Within PBEsol, NiCu₅ in C2/m is found to have a cell parameter a of 4.338 Å, a b-axis lattice constant of 7.527 Å, a unit cell dimension c of 4.333 Å, a theoretical density of 9.350 g cm⁻³, a mean nearest-neighbour distance of 2.497 Å and an interaxial angle β in the conventional cell of 109.1 degrees.
Within SevenNet-l3i5 (machine-learned potential), a neutral Zn vacancy (site 2 of 4) in Cd2Zn4Se3Te3 in P3m1 (36-atom cell, from the pure elements) is found to have a formation energy of 2.13 eV.
brucite-type H₂CdO₂ was studied in PBE+D3(BJ), where its theoretical largest eigenvalue gap in the neighborhood of the Fermi level equals 1.658 eV and its theoretical gap between the highest occupied and lowest unoccupied levels equals 1.658 eV. When H2CdO2 (P-3m1) is measured, the band gap is 4.45 eV (nanostructure, 40 nm, optical absorption).
Within PBEsol, a slab model of the (101̄0) surface of PtTe₂ (thickness ~14 Å, Se replacing the outermost Te atoms) is found to have a work function Φ of 5.24 eV.
Within r²SCAN, the Ge_{Se}⁰ defect (site 1 of 4) in ordered Hg₂Sn₀.₅Ge₀.₅Se₄ in C2 (28-atom cell, μi = μi(pure element)) (remark: doubtful: it includes the strain energy of another functional's geometry) is found to have a formation energy of 1.41 eV.
Within PBEsol, the P_{S} defect (next to 2 Nb and 1 Ti) in TiNbS₄ in Cmmm (on 1 of 16 sublattice sites) is found to have a density of states within about 0.4 eV of the Fermi energy of 0.413 states/eV per atom.
Within PBE, MnZnPd₂ in Pmmm is found to have a mean atomic volume of 14.7 Å³/atom.
The Bi_{Sb}⁰ defect in La₂SbBi in R3̄m (28-site supercell) was studied in PBEsol, where its density of states within about 0.4 eV of the Fermi energy equals 0.211 states/eV per atom.
Within PBEsol, FeAg in P4/mmm (remark: doubtful: the cell and its end members may not have kept one structure) is found to have a mixing enthalpy (reference states: Ag and Fe, both in space group Fm3̄m) of 391.4 meV per atom.
Within PBEsol, ordered In₀.₅Ga₀.₅Sb(112̄0) in P3m1 (film thickness 8.9 Å) is found to have a theoretical bandgap energy of 0.92 eV. Experiment gives bulk In0.5Ga0.5Sb (alloy, F-43m) a band gap of 0.34 eV.
Within PBEsol, the V_{Ta}⁰ defect in ScTaO₄ in Pc (24-site supercell) is found to have a total spin moment per cell of 3 μ_B and a max. atomic spin moment ms of 0.538 μ_B.
ordered In₀.₆Ga₀.₂Al₀.₂P in R3m was studied in HSE03, where its theoretical direct gap Eg,dir equals 1.462 eV.
Within HSE03, the Asᵢ⁰ defect in ordered GaP₀.₅As₀.₅ in P3m1 (36-site supercell) is found to have a max. atomic spin moment ms of 0.190 μ_B.
A slab model of the (100) surface of FeAs₂ (thickness ~10 Å, P replacing the outermost As atoms) was studied in LDA, where its density of states within about 0.2 eV of the Fermi energy equals 0.514 states/eV per atom.
The C_{Si}⁰ defect in Ge₂SiC in P4̄m2 (32-atom cell, μi = μi(pure element)) was studied in r²SCAN, where its formation energy equals 0.47 eV.
The Oᵢ⁰ defect in Hf₂Zr₃NbN₆ in P2/m (24-atom cell, μi = μi(pure element)) was studied in PBEsol, where its formation energy equals -0.13 eV.